Calculated properties

Within GFN1-xTB (tight binding), cubic SnSi [F-43m, No. 216] is found to have a cell volume per atom of 27.4 Å3/atom.
Within DFT-PBEsol, tetragonal B2TaNbO8 [I-4m2, No. 119] is found to have a cell volume per atom of 8.8 Å3/atom.
Within WC, Li3Ga2AlO6 [C2/m] is found to have a cell volume per atom of 8.8 Å3/atom.
orthorhombic Ta2O5 [Cmmm, No. 65] was studied in MACE-MPA-0 (machine-learned potential), where its cell volume per atom equals 14.2 Å3/atom. Measurements on Ta2O5 (Pmmm) find a volume of 12.73 Å³/atom (diffraction).
Within DFT-PBEsol, trigonal SnGe2SeTe2 [P3m1, No. 156] is found to have a cell volume per atom of 26.2 Å3/atom.
Within EAM (force field), hexagonal NiFe [P-6m2, No. 187] is found to have a cell volume per atom of 10.6 Å3/atom. In the lab, NiFe (P4/mmm) shows a volume of 11.49 Å³/atom (diffraction).
rock-salt ScN [Fm-3m] was studied in PET-MAD-S 1.6+D3(BJ) (machine-learned potential), where its cell volume per atom equals 11.1 Å3/atom. Experiment gives it a volume of 11.39 Å³/atom (diffraction).
PtPdNi2Si3Ge [Pm] was studied in DFT-r2SCAN, where its cell volume per atom equals 13.8 Å3/atom.